Simulation summary

| Compound | Space group | Case | Method | Remark | Result | experiment |
|---|---|---|---|---|---|---|
| rhombohedral ordered Cd0.125Zn0.875Te | #160 | - | PBE | - | length of lattice vector a 4.406 Å; c lattice constant 86.56 Å; theoretical density 5.445 g/cm³; mean nearest-neighbour (NN) spacing 2.684 Å; minimum first-shell distance around Te 2.669 Å; first-shell Te bond distance (max.) 2.845 Å | - |
| tetragonal Be12Co | #139 | - | PBEsol | - | average volume per atom 8.0 Å³ per atom | - |
| zincblende silver bromide | - | - | r²SCAN | - | K_0 32 GPa | AgBr (Fm-3m): bulk modulus 40.7 GPa (298 K, adiabatic) |
| Ti3NbAl2C2 | P-3m1 | P-3m1 order with 0% unlike pairs | SevenNet-l3i5 (machine-learned potential) | - | energy relative to the P3m1 ordering 14.54 meV per atom | - |
| tetragonal lithium indium oxide | #129 | - | PBE+D3(BJ) | - | second-order elastic constant C44 31.53 GPa | - |
| orthorhombic Sc2CoZn4Pb4 | #25 | - | SevenNet-l3i5 (machine-learned potential) | - | VRH shear modulus G 14.76 GPa; VRH Young's modulus 40.86 GPa | - |
| NbWSe4 | - | two-dimensional (2D) nanosheet | PBE | - | DOS within ~0.2 eV of E_F 0.588 states/eV per atom | - |
| cubic ordered Ga0.25Al0.75N | #215 | -1% equibiaxial strain in (001) | PET-OMAD-S (machine-learned potential) | - | average volume per atom 10.6 Å³ per atom | - |
| wolframite-type nickel tungstate | - | spin polarization neglected | PBEsol | - | average volume per atom 10.2 Å³ per atom | NiWO4 (P2/c): volume 10.65 Å³/atom (diffraction) |
| trigonal In4Te2SeS | #156 | - | PBEsol+D3(BJ) | doubtful: it includes the strain energy of another functional's geometry | E_f -0.35 eV/atom | - |
| orthorhombic TiMoAl4 | #38 | +2% equibiaxial strain in (010) | EAM (force field) | doubtful: it relaxed to a cell whose proportions differ from the given one's by over 8% | E_strained − E_unstrained 1.945 meV per atom; average of the two in-plane principal stresses (tension taken as positive) 0.835 GPa | - |
| SnSi7 | R3m | +2% biaxial strain in the (0001) plane | GFN1-xTB (tight binding) | - | calculated smallest direct gap 0.635 eV | - |
| rhombohedral Cd2Zn3SeTe4 | #160 | [1-100] axis strained uniaxially by -0.8% | LDA | - | hole conductivity effective mass (directional harmonic mean) 0.203 m_0 | - |
| rhombohedral aluminum oxide | #160 | -3% equibiaxial strain in (0001) | PBEsol | - | electron band mass 0.39 m_0 | - |
| monoclinic Mn5SbCo2O12 | #12 | - | PBE+U | - | highest spin magnetic moment among all atomic sites 4.000 Bohr magnetons | - |
| Zn2CdHgTe4 | Cm | - | PET-OMat-S (machine-learned potential) | - | average volume per atom 32.9 Å³ per atom | - |